Compound  Space group  System  Method  Remark  Result  experimental value
triclinic CuWO4  -  -  revM11  not the ground state  calculated energy separation between the highest filled and lowest empty states 8.340 eV; maximum local spin moment 0.782 Bohr magnetons  ordered moment = 0.67 μB (triclinic cuproscheelite, for Cu)
MgZn6Se5Te2  R3m  Au substituting for Zn (site 2 of 6), 1 in 18  PBEsol  doubtful: the moment doesn't fit the electron count, so bands are partly filled on this k-mesh  calculated energy separation between the highest filled and lowest empty states 0.000 eV  -
ordered Cd0.25Hg0.75Se  I-42m  -  PBEsol  -  calculated energy separation between the highest filled and lowest empty states 0.000 eV  -
stannite Cu2HgGeS4  I-42m  manganese at the copper position (Mn(Cu)), site fraction 1/8  r2SCAN  doubtful: the moment doesn't fit the electron count, so bands are partly filled on this k-mesh  calculated energy separation between the highest filled and lowest empty states 0.000 eV; calculated width of the largest electronic gap close to E_F 0.205 eV  undoped Cu2HgGeS4 (high-temperature orthorhombic, Pmn21): band gap = 1.6 eV
AgCo2GaF8  Cmmm  -  PBEsol  not the ground state  calculated energy separation between the highest filled and lowest empty states 0.053 eV; calculated width of the largest electronic gap close to E_F 0.206 eV  -
ordered Ta0.375Nb0.625P  Amm2  neutral missing phosphorus atom (v(P)) (site 3 of 6), periodic cell with 32 atoms  WC  -  calculated energy separation between the highest filled and lowest empty states 0.000 eV  -
CuAs3O8  C2/m  -  r2SCAN  -  calculated energy separation between the highest filled and lowest empty states 0.135 eV  -
CsLi2BiBr6  R-3  palladium at the lithium position (Pd(Li)), site fraction 1/6  r2SCAN  -  calculated energy separation between the highest filled and lowest empty states 1.192 eV  -
SnS2  Fd-3m  iron at the tin position (Fe(Sn)), with 6.25% iron  HSE06  -  calculated energy separation between the highest filled and lowest empty states 1.834 eV; total magnetization of the cell 2 Bohr magnetons; maximum local spin moment 2.538 Bohr magnetons  -
La3AlO6  Cmc21  phosphorus at the oxygen position (P(O)) (site 3 of 4), site fraction 1/24  GW (G0W0@HSE06)  -  calculated energy separation between the highest filled and lowest empty states 2.564 eV  -
CaGeO3 wollastonite  P-1  Cd substituting for Ge (site 2 of 3), 1 in 6  HSE06  -  calculated energy separation between the highest filled and lowest empty states 2.102 eV; total magnetization of the cell 2 Bohr magnetons; maximum local spin moment 0.871 Bohr magnetons  -
hexagonal ZnIn2S4  P-3m1  -  rVV10  -  calculated energy separation between the highest filled and lowest empty states 0.047 eV  -
Cr3Mn3O8  C2/m  neutral missing oxygen atom (v(O)) (site 2 of 3), periodic cell with 28 atoms  PBEsol  not the ground state; doubtful: the moment doesn't fit the electron count, so bands are partly filled on this k-mesh  calculated energy separation between the highest filled and lowest empty states 0.000 eV  -
L12 Pd3Sn  Pm-3m  gold at the tin position (Au(Sn)), with 25% gold  PBEsol  -  calculated energy separation between the highest filled and lowest empty states 0.000 eV  -
LaBiTe  P4/nmm  -  PBEsol  -  calculated energy separation between the highest filled and lowest empty states 0.000 eV  -
Mg5ZnO6  P-3m1  neutral missing oxygen atom (v(O)) (site 1 of 3), periodic cell with 48 atoms  revPBE0  -  calculated energy separation between the highest filled and lowest empty states 2.925 eV  -
Mg3Cd2ZnTe6  P-4m2  antimony at the tellurium position (Sb(Te)) (site 2 of 3), site fraction 1/24  PBEsol  -  calculated energy separation between the highest filled and lowest empty states 0.000 eV  -
K4PbF6  R-3c  neutral missing potassium atom (v(K)) (8-fold site), periodic cell with 44 atoms  PBEsol  doubtful: the cell's symmetry or starting geometry may have kept it from a lower structure  calculated energy separation between the highest filled and lowest empty states 0.000 eV  -
ZrS  I41md  W substituting for Zr, 1 in 18  HSE06  -  calculated energy separation between the highest filled and lowest empty states 0.000 eV  -
Mg2TiIn3S8  R-3m  neutral titanium-on-magnesium antisite (Ti(Mg)), periodic cell with 28 atoms  HSE06  -  calculated energy separation between the highest filled and lowest empty states 0.504 eV; total magnetization of the cell 4 Bohr magnetons; maximum local spin moment 1.433 Bohr magnetons  -
InGa6Sb7  P1  -  mBEEF  -  calculated energy separation between the highest filled and lowest empty states 0.043 eV  -
TaP  I41md  -  r2SCAN+rVV10+SOC  -  calculated energy separation between the highest filled and lowest empty states 0.000 eV  -
In2Ga4As5Sb  Pm  silicon at the gallium position (Si(Ga)) (site 1 of 4), site fraction 1/8  HSE06  -  calculated energy separation between the highest filled and lowest empty states 0.000 eV  -
Sn3Ge2Si2  P1  neutral germanium-on-tin antisite (Ge(Sn)) (next to 3 Ge and 1 Sn), periodic cell with 28 atoms  HSE06  -  calculated energy separation between the highest filled and lowest empty states 0.158 eV  -